Calculated properties

Ga2Sn2Bi in I4/mmm, (101) surface, 3.8 Å film / WC / calculated bandgap energy: 0.0 eV
In₂N₃Sc in P3m1, #156, (112̄0) face, 5.2 Å slab / r²SCAN / calculated bandgap energy: 0.9 eV
AgCuLa₂ in P4/mmm, #123, (1 1 0) face, 10.5 Å slab / HSE / calculated bandgap energy: 0.0 eV
TiHfTaSe6 in Cm, sheet, 2 layers / HSE06+D3(BJ) / calculated bandgap energy: 0.0 eV
Sc2RuZn2 in I4/mmm, (110) surface, 6.8 Å film / HSE / calculated bandgap energy: 0.0 eV
In₄SbSe₃ in I4/mmm, #139 / DFT-LDA / calculated bandgap energy: 0.0 eV
ordered Ba₀.₅Ca₀.₅Te₂ in P4/nbm, #125, (1 0 0) face, 3.4 Å slab / GW (G0W0 from PBEsol) / calculated bandgap energy: 2.8 eV
Pt₈Ti in I4/mmm, #139 / HISS / calculated bandgap energy: 0.0 eV
AlCNb in P4/nmm, #129, (1 1 0) face, 11.1 Å slab / HSE / calculated bandgap energy: 0.0 eV
CsCuNpS₃ in Cmcm, #63 / HSE (remark: doubtful) / calculated bandgap energy: 1.9 eV
Rh3In4 in R-3m, (0001) surface, 14.5 Å film / vdW-DF-cx / calculated bandgap energy: 0.0 eV
AlGaIn₂Te₄ in I4̄2m, #121, (1 0 0) face, 8.3 Å slab / HISS / calculated bandgap energy: 0.9 eV
GeNTi₂ in R3̄m, #166 / HSE / calculated bandgap energy: 0.0 eV
Au₃CuO₈Rb₄ in Cm, #8 / evGW0@PBEsol / calculated bandgap energy: 3.5 eV
BS₅Y₆ in C2/m, #12 / r2SCAN+SOC / calculated bandgap energy: 0.0 eV
CaMgGe in P4/nmm / revPBE0 / calculated bandgap energy: 1.2 eV
La₅RuSe₄ in I4/m, #87, (1 0 0) face, 9.5 Å slab / GGA-PBEsol / calculated bandgap energy: 0.0 eV
SiTa in P2₁3, #198 / HSE / calculated bandgap energy: 0.0 eV
CaF2-type FeSi₂, (1 1 0) face, 3.8 Å slab / r2SCAN+rVV10 / calculated bandgap energy: 0.0 eV [experiment: bulk FeSi2 (β, Cmce): band gap 0.86 eV (quasidirect)]
CoFe₃N₄ in P4̄3m, #215 / HSE / calculated bandgap energy: 0.0 eV
Al₂BaTe₄ in P4/nbm, #125 / HISS / calculated bandgap energy: 2.6 eV
AgMgRbTe₂, (100) slab, thickness ~9 Å, S replacing the outermost Te atoms / LDA+SOC / calculated bandgap energy: 1.0 eV
HfTa in Pm3̄m, #221 / r²SCAN / calculated bandgap energy: 0.0 eV
BiO₃Sb in P2₁, #4 / HSE / calculated bandgap energy: 3.1 eV
MoO₂Sc in R3̄m, #166, (112̄0) face, 10.6 Å slab / GGA-PBEsol / calculated bandgap energy: 0.0 eV
Y5Bi4Se in I4/m, (110) surface, 20.6 Å film / r²SCAN / calculated bandgap energy: 0.0 eV
half-Heusler GeIrTa, (1 1 0) face, 8.4 Å slab / r2SCAN+D3(BJ) / calculated bandgap energy: 0.0 eV [experiment: bulk GeIrTa (cubic half-Heusler (LiAlSi-type), F-43m): band gap 1.64 eV (ceramic, 300 K, UV-vis diffuse reflectance)]
Ag₈Al in I4/mmm, #139, (0 0 1) face, 4.1 Å slab / r²SCAN / calculated bandgap energy: 0.0 eV
Mg₄O₅V in I4/m, #87, (0 0 1) face, 4.2 Å slab / HSE (remark: not the ground state) / calculated bandgap energy: 1.5 eV
Mg₂Pd₄Sc₃, (0001) slab, roughly 9 angstroms thick, using the ordered phase's crystallographic axes, outermost scandium atoms replaced by zirconium / HSEsol / calculated bandgap energy: 0.0 eV
HfRhCoGa in F-43m, (110) surface, 8.6 Å film / MS0 / calculated bandgap energy: 0.0 eV
LiRhSe2 in P-3m1 / r²SCAN / calculated bandgap energy: 0.8 eV